First-principles data

Crystal; Space group; Functional; Volume [Å3/atom]; observed
MgSi; No. 11; DFT (LDA); 18.2; -
ZrSeS2; P21/m; vdW-DF3-opt2; 22.0; -
LaWBO₆; No. 4; r2SCAN+rVV10; 12.7; -
InSiTe₃; No. 162; vdW-DF-cx; 30.4; -
Ba₃TaAs₃O; No. 62; r2SCAN+rVV10; 31.6; -
CuTa3O8; C2/m; r2SCAN+rVV10; 17.0; -
LaCu3Ru4O12; Im-3; DFT-PBEsol; 10.2; -
LTO La₂NiO₄; -; DFT-r2SCAN; 13.5; volume = 13.47 Å³/atom (diffraction)
Ca₃Ir₄Si₄; No. 217; DFT-r2SCAN; 18.6; volume = 18.55 Å³/atom (diffraction)
CrP2; C2/m; DFT-r2SCAN; 12.5; -
SrAlSiN₃; No. 9; DFT-r2SCAN; 12.2; -
LiFeCl4; P21/c; r2SCAN+U+rVV10; 23.4; -
HfSnS₃; No. 62; HSE06+D3; 22.4; volume = 23.42 Å³/atom (diffraction)
Rh₅In₇; No. 107; DFT-r2SCAN; 19.7; -
Ni₂FeSbO₆; No. 146; DFT-r2SCAN; 10.4; -
Hf₂PSe₂; No. 166; DFT-r2SCAN; 22.6; -